PBE0@PBE gives AlGa4As5 (I-4, tetragonal) a theoretical minimum direct band gap of 2.138 eV. When Al0.2Ga0.8As (alloy, F-43m) is measured, the band gap is 1.7 eV (film, host layers of quantum well solar cell). vdW-DF-cx gives stannite SnMnCu2S4 (I-42m, tetragonal) a mean density of states in a window of roughly ±0.2 eV centred on E_F of 0.141 states/eV per atom, a spin polarization near the Fermi level of 19.58 % and a highest spin moment of any atom of 4.099 Bohr magnetons. Experimentally, it has an ordered moment of 4.28 μB (single crystal, for Mn, 2 K, single-crystal neutron diffraction). DFT-PBE predicts that MoTiGe2Si2 (C2, monoclinic) has a mean density of states in a window of roughly ±0.2 eV centred on E_F of 0.455 states/eV per atom. LAK gives Cs4Pb3GeBr12 (Im-3m) a harmonic mean of the directional hole effective masses of 0.184 mₑ. PET-OMat-S (machine-learned potential) gives SiGe (Cm, monoclinic) an atomic volume of 22.0 Å^3/atom. PW91 gives NbWO4 (Cmmm, orthorhombic) (same cell size and shape as WVO4) a mean density of states in a window of roughly ±0.2 eV centred on E_F of 0.504 states/eV per atom. GFN1-xTB (tight binding) predicts that Al2PAs (R3m, rhombohedral) has a lowest ω_opt(Γ) (< 0 if imaginary) of 66.54 1/cm. vdW-DF-cx predicts that NbSeTe (P63mc) has an atomic volume of 24.6 Å^3/atom.